GGA-PBE gives LuAlN2 (P4/mmm, No. 123) (constrained to the ScAlN2 lattice) an incompressibility of 297 GPa.

MACE-MPA-0 (machine-learned potential) gives Sn4Se3S (Pm-3m, No. 221) (constrained to the Pb4Se3S lattice) an incompressibility of 33 GPa.

SevenNet-l3i5 (machine-learned potential) gives InAlO3 (R32, No. 155) an incompressibility of 189 GPa.

SevenNet-l3i5 (machine-learned potential) gives Zr3NbO8 (Amm2, No. 38) an incompressibility of 165 GPa.

EAM (force field) predicts that PtCoPd (Imm2, No. 44) has an incompressibility of 253 GPa.

PET-OMAD-S+D3(BJ) (machine-learned potential) gives Y2In3Al2N7 (R3m) an incompressibility of 192 GPa.

PET-OMat-S (machine-learned potential) gives SnSi4C5 (I-4m2, No. 119) an incompressibility of 186 GPa.

MACE-MPA-0 (machine-learned potential) predicts that Pt3Zn5 (Pmm2) has an incompressibility of 133 GPa.

r²SCAN gives PbSiGe2 (P-4m2) an incompressibility of 58 GPa.

rigid-ion Morse (force field) predicts that Mg4Zn3O7 (C2/m, No. 12) (ordered, space group C2/m, 52% unlike pairs) has an incompressibility of 177 GPa.

GGA-PBEsol gives B1 strontium telluride an incompressibility of 36 GPa. In experiments on it, the bulk modulus is 40 GPa (powder, high-pressure X-ray diffraction).

GGA-PBEsol predicts that tantalum nitride (TaN) (P-62m, No. 189) has an incompressibility of 327 GPa. Measurements on it find a bulk modulus of 288 GPa (powder, synchrotron X-ray diffraction in a diamond anvil cell).

MACE-MPA-0+D3(BJ) (machine-learned potential) gives InGa3O6 (Cm) an incompressibility of 87 GPa.

GGA-PBEsol predicts that 4H-Cu (P63/mmc) has an incompressibility of 166 GPa. Measurements on Cu (Fm-3m) find a bulk modulus of 140 GPa (293 K, soft).

GFN1-xTB (tight binding) gives zinc-blende SiGe (F-43m) an incompressibility of 76 GPa.

PET-OMat-S (machine-learned potential) predicts that rock salt indium nitride (Fm-3m, No. 225) has an incompressibility of 150 GPa. In the lab, it shows a bulk modulus of 170 GPa.